crystal, symmetry, system, method, remark, cell volume per atom [Å³ per atom], experimental value
Ga3Al2P4Sb, R3m, -, SevenNet-0 (machine-learned potential), -, 22.2, -
Ti3Nb2V2N7, R3m, at p = 5 GPa, DFT (PBEsol), -, 9.3, -
Ni2PtCu4Al3, P3m1, at p = 8 GPa, PET-OMat-S (machine-learned potential), -, 13.4, -
GaAl3P3As, R3m, -, HISS+SOC, -, 20.8, -
Sc2PtCu2, I4/mmm, -, PET-OMat-S (machine-learned potential), -, 16.3, -
Cr2MoMnO8, Cm, -, SevenNet-l3i5 (machine-learned potential), -, 12.5, -
Sr2Zn4GeSi3, P-4m2, +2% isotropic strain within the (001) plane, OFR2, -, 19.5, -
Pt2CuZn, Fm-3m, -, DFT (PBEsol), -, 13.5, -
SnReS4, C2/m, at 6 GPa, r²SCAN+rVV10, -, 18.2, -
VAu, Pm-3m, -, DFT (PBEsol), -, 15.8, -
TlSe-type InGaSe2, -, +1.2% isotropic strain within the (001) plane, DFT (PBEsol), -, 25.0, -
NiCu9, Cm, uniaxial [001] strain of -2%, MACE-MPA-0 (machine-learned potential), -, 11.8, -
CoNi4Ru2Ge4, P3m1, -, PET-OMat-S (machine-learned potential), -, 13.2, -
C16H12N2O8PtS4, P-1, at p = 4 GPa, rVV10, doubtful: the cell isn't fully relaxed, 9.8, "C16H12N2O8PtS4 (P-1) at ambient pressure: volume 11.49 Å³/atom (173 K, diffraction)"
chalcopyrite CdSiAs2, -, uniaxial [001] strain of +2%, PET-OMAD-S (machine-learned potential), -, 23.9, -
Ti2Ni3Cu3, R32, -, AM05, -, 11.9, -
CoAsS, Pmn21, started as P21, PET-OMat-S (machine-learned potential), -, 15.0, CoAsS (Pca21): volume 14.51 Å³/atom (diffraction)
VSe, Cmcm, -, MACE-MPA-0 (machine-learned potential), doubtful, 17.9, VSe (P63/mmc): volume 16.59 Å³/atom (diffraction)
Ti2NbSiGe5, C2, -, HSE06 hybrid DFT, -, 15.4, -
W2S3Se, P3m1, -, vdW-DF2, -, 21.0, -
SrIrNi, Imma, -1.6% uniaxial strain along [100], PET-OMat-S (machine-learned potential), -, 18.1, -
Au7In2Ga2, C2/m, at p = 10 GPa, r2SCAN meta-GGA, doubtful: the cell's symmetry or starting geometry may have kept it from a lower structure, 18.3, -
V4AgAuS8, Cm, at p = 1.5 GPa, SevenNet-0 (machine-learned potential), -, 18.9, -
Pd4Au2Ag3, C2/m, -, PET-OMat-S (machine-learned potential), -, 16.6, -